DFT results

EuInZn₃ in I4mm was studied in SevenNet-l3i5 (machine-learned potential), where its energy of formation equals -0.26 eV per atom.
alpha-O₅V₂ (+1% biaxial (001) strain at constant perpendicular cell length) was studied in r²SCAN (remark: without LO-TO splitting), where its top optical phonon equals 1050 cm⁻¹. In experiments on unstrained O5V2 (Pmmn), the highest zone-centre phonon is 992 cm⁻¹ (Raman spectroscopy).
Within r²SCAN, RuSiV in P6₃/mmc is found to have a density of 7.723 g/cm³, a mean distance to the nearest neighbour of 2.461 Å, a lattice constant a of 4.230 Å, a lattice constant c of 4.997 Å and a mean distance from the Ru site to its 7 nearest neighbours of 2.544 Å.
CHfInSc₂ in P4/mmm was studied in r²SCAN, where its density of states within about 0.2 eV of the Fermi level equals 0.391 states/eV per atom.